{"formula": "Ti3Co5B2", "sg": "P4/mbm, No. 127", "xc": "r²SCAN", "mass per unit volume [g/cm^3]": 7.09, "total DOS at the Fermi energy [per eV per atom]": 0.54}
{"formula": "PbSe", "sg": "R-3c, No. 167", "experiment": "PbSe (rocksalt, Fm-3m): smallest direct gap 0.29 eV (300 K, direct)", "xc": "HSE", "theoretical direct band gap [eV]": 1.60}
{"formula": "Pr2O2Se", "sg": "P-3m1, No. 164", "experiment": "volume 19.57 Å³/atom (diffraction)", "xc": "GGA-PBE", "volume [A^3/atom]": 20}
{"formula": "NaSrAlP2", "sg": "P2_1/c, No. 14", "xc": "GGA-PBE", "theoretical electronic band gap [eV]": 1.7}
{"formula": "Ca2C3", "sg": "P2_1/c, No. 14", "xc": "HSE", "theoretical direct band gap [eV]": 2.25}
{"formula": "BaCrTeO6", "sg": "C2, No. 5", "xc": "r2SCAN+U", "mass per unit volume [g/cm^3]": 5.16, "energy above the lowest-energy combination of other phases [meV/atom]": 19}
{"formula": "K3Ag3Sb2", "sg": "R-3m, No. 166", "xc": "r²SCAN", "theoretical electronic band gap [eV]": 1.5}
{"formula": "Rh3Te4", "sg": "C2/m, No. 12", "xc": "GGA-PBE", "shear modulus of elasticity [GPa]": 35, "Young's modulus (Y) [GPa]": 92}
{"formula": "LaLu2O4I", "sg": "Cmcm, No. 63", "xc": "GGA-PBE", "mass per unit volume [g/cm^3]": 8.23, "energy above the lowest-energy combination of other phases [meV/atom]": 94, "atomization energy per atom [eV atom⁻¹]": 6.45}
{"formula": "SrOs2O6", "sg": "R32, No. 155", "xc": "r²SCAN", "volume [A^3/atom]": 13}
{"formula": "Ca2MnO2(OH)3", "sg": "P-1, No. 2", "xc": "r2SCAN+U+rVV10", "mass per unit volume [g/cm^3]": 2.99, "energy above the lowest-energy combination of other phases [meV/atom]": 56}
{"formula": "Mn9Co8B2", "sg": "Cmmm, No. 65", "xc": "GGA-PBE", "formation energy from the elements [eV atom⁻¹]": -0.1}
{"formula": "TlCdBr3", "sg": "Pnma, No. 62", "experiment": "volume 29.86 Å³/atom (diffraction)", "xc": "GGA-PBE", "volume [A^3/atom]": 32}
{"formula": "YMgCuP2", "sg": "P3m1, No. 156", "xc": "r2SCAN+rVV10", "mass per unit volume [g/cm^3]": 4.23, "energy above the lowest-energy combination of other phases [meV/atom]": 3, "atomization energy per atom [eV atom⁻¹]": 4.53}
{"formula": "SrAgBi", "sg": "P6_3/mmc, No. 194", "xc": "r2SCAN+rVV10", "mass per unit volume [g/cm^3]": 7.58, "energy above the lowest-energy combination of other phases [meV/atom]": -33, "atomization energy per atom [eV atom⁻¹]": 3.27, "total DOS at the Fermi energy [per eV per atom]": 0.01}
{"formula": "α-NaOH", "xc": "evGW0 from r2SCAN", "lowest direct quasiparticle bandgap at the evGW₀ level [eV]": 7.27}
{"formula": "V(OH)Br", "sg": "I4_1md, No. 109", "xc": "r2SCAN+U", "mass per unit volume [g/cm^3]": 4.00}
{"formula": "MnFeB2", "sg": "Pmc2_1, No. 26", "xc": "GGA-PBE", "mass per unit volume [g/cm^3]": 6.74, "energy above the lowest-energy combination of other phases [meV/atom]": -7, "atomization energy per atom [eV atom⁻¹]": 5.77, "total DOS at the Fermi energy [per eV per atom]": 0.49}
{"formula": "Li2ZnAl", "sg": "F-43m, No. 216", "xc": "GGA-PBE", "volume [A^3/atom]": 15}
{"formula": "Mg3Ta6O11", "sg": "P-3m1, No. 164", "case": "ISPIN = 1", "xc": "r²SCAN", "formation energy from the elements [eV atom⁻¹]": -2.6}
{"formula": "PI4Cl3", "sg": "Cm", "xc": "r2SCAN+D4", "volume [A^3/atom]": 41}
{"formula": "GaSiCl3", "sg": "P2/m, No. 10", "xc": "HSE", "theoretical electronic band gap [eV]": 1.8}
{"formula": "EuMg2Ge2", "sg": "P4/mmm", "xc": "r²SCAN", "magnetic moment per atom [μ_B/atom]": 0.0}
{"formula": "CaAl2Sn2", "sg": "P-3m1, No. 164", "xc": "r²SCAN", "magnetic moment per atom [μ_B/atom]": 0.0}